Formula; Symmetry; System; Theory; Result; experimental value
Mg3Hf2Ru; P4/mmm; -; hybrid DFT (HSE06); computed energy band gap 0.00 eV; -
BaZnBO3F; P-6; -; DFT (PBEsol); average volume per atom 13.4 A^3/atom; volume 13.59 Å³/atom (diffraction)
In3P2Sb; I-4m2; -; PET-OMAD-S (machine-learned potential); "G_Hill 23.31 GPa; Young's modulus (Voigt–Reuss–Hill average) 61.17 GPa; elastic modulus C11 89.69 GPa; elastic modulus C12 27.46 GPa; elastic modulus C13 44.78 GPa; elastic modulus C33 75.29 GPa"; -
Hf2Pb; I4/mcm; -; r2SCAN+rVV10; DOS near E_F (about ±0.4 eV) 0.397 states/eV per atom; -
AuSiAs; R3m; ε_[11-20] = +1.5%, uniaxial; r2SCAN+SOC; average volume per atom 22.8 A^3/atom; -
InGa4AsSb4; R3m; -; PET-OMat-S (machine-learned potential); average volume per atom 30.1 A^3/atom; -
CaAg3Ga2; Cmmm; -1% equibiaxial strain in (001); DFT (r2SCAN); frequency of the lowest Γ-point optical mode (negative values denote imaginary frequencies) 52.50 cm-1; -
Ti4InSiC2; P-6m2; -; DFT (PBEsol); average volume per atom 13.6 A^3/atom; -
TiCo2Ge; Fm-3m; -; MS1; magnetic moment per atom 0.50 μ_B/atom; saturation moment per atom 0.5 μB (low temperature compared to Tc, SQUID magnetometry)
BaGeTeO6; P-6c2; -; DFT (r2SCAN); E_form -1.96 eV per atom; -
TaAl2; Cmmm; -; PET-OMat-S (machine-learned potential); frequency of the lowest Γ-point optical mode (negative values denote imaginary frequencies) 123.9 cm-1; -
Al2TeSe4; I4/m; ε_[110] = -1%, uniaxial; DFT (PBEsol); "frequency of the lowest Γ-point optical mode (negative values denote imaginary frequencies) 92.59 cm-1; mean high-frequency relative permittivity 9.691; static refractive index n(0) averaged over directions 3.113"; -
LuHBr2; P63/mmc; -; HSE06+D3(BJ); electron band mass 0.71 m_0; -
Mg2Sc2S2Se3; P-3m1; -; r2SCAN+D3(BJ); computed energy band gap 1.58 eV; -
LiZn2GaAl; I-4m2; -; HISS; frequency of the lowest Γ-point optical mode (negative values denote imaginary frequencies) 96.94 cm-1; -
Sr2Ni3P4; P-4m2; -; DFT (r2SCAN); bulk resistivity at room temperature 31.8 μΩ cm; -